Calculated properties

| formula | space group | theory | remark | heat of formation [eV per atom] | expt. |
|---|---|---|---|---|---|
| KGaBr6 | P1 | SCAN | doubtful: it includes the strain energy of another functional's geometry | -1.13 | - |
| InGaSe₂ | P4₂/m, tetragonal | HSE06 | - | -0.48 | - |
| AgCa2GaS4 | Pmn21 | r2SCAN | - | -1.39 | - |
| AgCdPS₄ | I4̄, tetragonal | RPA@r²SCAN | - | -0.48 | - |
| Eu6Ir2N6O | R-3 | PBE+U | - | -1.00 | - |
| Sc₅Pt₄Sn | P4/mmm, tetragonal | r2SCAN | - | -1.17 | - |
| LaPtSbO₆ | P3̄1c, trigonal | HSE06 | - | -1.88 | - |
| LiLuNiPb | F4̄3m, cubic | LAK | - | -0.31 | - |
| Ni2CuAl | P4/mmm | r2SCAN | - | -0.40 | Ni2CuAl (alloy, Pm-3m): formation enthalpy = -0.4032 eV/atom (high-temperature direct reaction calorimetry) |
| Mg2Pb2P3As | C2 | r2SCAN | - | -0.23 | - |
| Mo5Ru | C2/m | HSE06 | doubtful: it includes the strain energy of another functional's geometry | 0.31 | - |
| BeSiSb₂ | Amm2, orthorhombic | HSE06 | doubtful: the cell isn't fully relaxed | 0.08 | - |
| La₂Ni₄GeSb₃ | P4̄m2, tetragonal | mBEEF | - | -0.82 | - |
| CdCrRh₄Ga₂ | P4/mmm, tetragonal | r2SCAN | - | -0.47 | - |
| CsK2F3 | P-3m1 | PBEsol | - | -2.68 | - |
| Ir2Sn | Pnma | r2SCAN | - | 0.03 | - |
| CdHfNbC | P2/m, monoclinic | r2SCAN | - | -0.54 | - |
| In₄SiGeS₁₀ | P1, triclinic | MS0 | doubtful: it includes the strain energy of another functional's geometry | -0.50 | - |
| La4PdCuZn2 | P-6m2 | HSE06+D3(BJ) | doubtful: it relaxed to a cell whose proportions differ from the given one's by over 8% | -0.32 | - |
| CrV2NbN4 | R3m | PBEsol | - | -1.02 | - |
| Mg₂HfZrRh₂Ga₂ | Fmm2, orthorhombic | PET-MAD-S 1.6 (machine-learned potential) | - | -0.55 | - |
| Ca₂Al₂Se₅ | P3̄m1, trigonal | PET-MAD-S 1.6+D3(BJ) (machine-learned potential) | - | -1.55 | - |
| BiTaO₄ | Cmc2₁, orthorhombic | LDA | doubtful: it includes the strain energy of another functional's geometry | -2.68 | - |
| ReCoGe | P6̄2m, hexagonal | PET-OMat-S (machine-learned potential) | - | 0.11 | - |